How well do first-principles methods describe ZnTe (F-43m)?

### Lattice thermal conductivity at 300 K
| source | value | notes |
|---|---|---|
| Boltzmann equation in PET-MAD, on a structure that the potential relaxed and DFT didn't, by the Boltzmann equation in a learned potential | 28.24 W/(m K) | calculated |
| experiment | 0.18 W/(cm K), or 18 W/(m K) | thermal conductivity, cubic, 300 K |
| experiment | 13.21 W/(m K) | thermal conductivity, 295 K, photopyroelectric diffusivity and effusivity |